{"formula": "HfNi6Al", "sg": "P-6m2", "xc": "r²SCAN", "volume [Å³ per atom]": 11.8}
{"formula": "trilithium arsenide", "sg": "Fm-3m", "xc": "AM05", "volume [Å³ per atom]": 14.4, "expt.": "Li3As (P63/mmc): volume = 16.27 Å³/atom (diffraction)"}
{"formula": "SrPtGe3", "sg": "I4mm", "case": "at 5 GPa", "xc": "N12", "volume [Å³ per atom]": 19.0}
{"formula": "ScNiCuAl", "sg": "F-43m", "xc": "MACE-MPA-0 (machine-learned potential)", "volume [Å³ per atom]": 14.5}
{"formula": "HfTeSe2S2", "sg": "P-1", "xc": "SevenNet-l3i5+D3(BJ) (machine-learned potential)", "volume [Å³ per atom]": 24.0}
{"formula": "GaAlB2Sb4", "sg": "Cm", "xc": "GGA-PBEsol", "volume [Å³ per atom]": 22.8}
{"formula": "Pt2CuAl3", "sg": "P-3m1", "xc": "HSE", "volume [Å³ per atom]": 14.0}
{"formula": "Zn2Sc6O", "sg": "Fm-3m", "xc": "HSE", "volume [Å³ per atom]": 18.9}
{"formula": "PtNi5", "sg": "Cmmm", "xc": "HSEsol", "volume [Å³ per atom]": 11.7}
{"formula": "Hf2SSe2Te", "sg": "P3m1", "case": "+0.75% uniaxial strain along [11-20]", "xc": "r²SCAN+D3(BJ)", "volume [Å³ per atom]": 25.9}
{"formula": "indium gallium zinc oxide", "sg": "R3m", "case": "+1% biaxial strain in the (0001) plane", "xc": "PET-OMat-S (machine-learned potential)", "volume [Å³ per atom]": 12.3}
{"formula": "Ti2ZnN MAX phase", "xc": "vdW-DF-cx", "volume [Å³ per atom]": 12.9}
{"formula": "PbSc2S4", "sg": "R-3m", "xc": "DFT-LDA", "volume [Å³ per atom]": 21.4, "expt.": "PbSc2S4 (Pnma): volume = 21.40 Å³/atom (diffraction)"}
{"formula": "Nb2Mn", "sg": "I4/mcm", "xc": "r²SCAN", "volume [Å³ per atom]": 16.4}
{"formula": "In6P2AsSb3", "sg": "P3m1", "xc": "HISS", "volume [Å³ per atom]": 30.0}
{"formula": "magnesium carbodiimide", "sg": "R-3m", "case": "-2% biaxial strain in the (0001) plane", "xc": "r²SCAN", "volume [Å³ per atom]": 10.5}
{"formula": "TiMoSi4", "sg": "F222", "xc": "BEEF-vdW", "volume [Å³ per atom]": 13.8}
{"formula": "Li2Al2SeS3", "sg": "C2", "xc": "mBEEF", "volume [Å³ per atom]": 20.4}
{"formula": "MoRuIrO6", "sg": "P3m1", "case": "-0.5% biaxial strain in the (0001) plane", "xc": "GGA-PBEsol", "volume [Å³ per atom]": 9.5}
{"formula": "LaSbAs", "sg": "P-6m2", "xc": "optB88-vdW", "volume [Å³ per atom]": 28.3}
{"formula": "Mg4Zn3O7", "sg": "I4/mmm", "xc": "r²SCAN", "volume [Å³ per atom]": 9.5}
{"formula": "pyrite-type GeN2", "sg": "Pa-3", "xc": "optB88-vdW", "volume [Å³ per atom]": 9.1}
{"formula": "Li2PtGa", "sg": "F-43m", "xc": "GGA-PBEsol", "volume [Å³ per atom]": 13.4, "expt.": "volume = 13.97 Å³/atom (diffraction)"}
{"formula": "Ta2Co", "sg": "I4/mcm", "case": "-2% biaxial strain in the (110) plane", "xc": "GGA-PBEsol", "volume [Å³ per atom]": 14.8, "expt.": "unstrained Ta2Co (I4/mcm): volume = 15.49 Å³/atom (diffraction)"}
{"formula": "BaLi2Te2", "sg": "I4/mmm", "xc": "GGA-PBEsol", "volume [Å³ per atom]": 27.4}
{"formula": "MgZnGeS4", "sg": "I-4", "xc": "r²SCAN+SOC", "volume [Å³ per atom]": 21.8}
{"formula": "In2BiP", "sg": "P-4m2", "xc": "PET-OMAD-S (machine-learned potential)", "volume [Å³ per atom]": 31.1}
{"formula": "RbAgF2", "sg": "R-3m", "xc": "BEEF-vdW", "volume [Å³ per atom]": 28.0}
{"formula": "CsRbLi2S2", "sg": "P4mm", "xc": "Hartree-Fock", "remark": "doubtful: the cell isn't fully relaxed", "volume [Å³ per atom]": 27.7}
{"formula": "B3N2As", "sg": "I-4m2", "case": "at 5 GPa", "xc": "r²SCAN+rVV10", "volume [Å³ per atom]": 8.0}
{"formula": "Ta2W4Ti", "sg": "R-3m", "xc": "r²SCAN", "volume [Å³ per atom]": 16.4}
{"formula": "GeSi5", "sg": "I-4m2", "case": "-0.8% uniaxial strain along [001]", "xc": "Tersoff (force field)", "volume [Å³ per atom]": 20.4}